DFT results

PBEsol run on blue gold (AuIn2), -0.5% uniaxial strain along [001] finished: basal-plane ρλ = 11.19 10⁻¹⁶ Ω m², product of resistivity and electron mean free path along the c direction = 11.04 10⁻¹⁶ Ω m², energy relative to the unstrained structure = 0.002 meV atom⁻¹, uniaxial normal stress (compression negative) = -0.118 GPa
TPSS run on ZnSe (Fm-3m) (remark: doubtful: it includes the strain energy of another functional's geometry) finished: formation energy per atom = -0.4 eV/atom; vs measured: ZnSe (F-43m): formation enthalpy -163 kJ/mol (298 K)
PBEsol run on Ti-Cu-Al compound TiCuAl (I4mm) finished: density of states within about 0.2 eV of the Fermi energy = 0.716 states/eV per atom, average electron speed at the Fermi level = 2.950 10⁵ m/s, G_H = 68.13 GPa, VRH Young's modulus = 174.7 GPa, C11 = 182.5 GPa, C12 = 104.8 GPa
r2SCAN+D3(BJ) run on cadmium sulfide (CdS) (P63mc), on the lattice of CdSe finished: hole effective mass (harmonic mean over directions) = 0.390 m_0; vs measured: unstrained CdS (P63mc): hole mass 0.8 m_e (300 K)
r2SCAN run on ZrSiC2 (P3m1) finished: a-axis length = 3.378 angstrom, unit-cell parameter c = 5.410 angstrom, crystallographic density D_x = 4.452 g cm⁻³, avg. NN distance r_NN = 1.954 angstrom, smallest first-neighbour distance of silicon = 1.852 angstrom, maximum first-shell Si–neighbour separation r_max = 2.016 angstrom
vdW-DF-cx run on gallium aluminum phosphide (GaAlP2) (R3m), on the lattice of GaAlAs2 finished: hole effective mass (harmonic mean over directions) = 0.214 m_0
revTPSS run on delafossite AgInO2 (R-3m), at 10 GPa finished: calculated smallest valence-to-conduction band gap at the same k-point = 1.266 eV; vs measured: AgInO2 (3-layer polytype, R-3m) at ambient pressure: smallest direct gap 3.0 eV (powder, diffuse reflectance)
PBEsol run on Heusler AlPd2Sc (Fm-3m) finished: crystallographic density D_x = 7.538 g cm⁻³, avg. NN distance r_NN = 2.731 angstrom, a-axis length = 6.307 angstrom, mean distance d_avg of the 8 nearest atoms from the Al site = 2.731 angstrom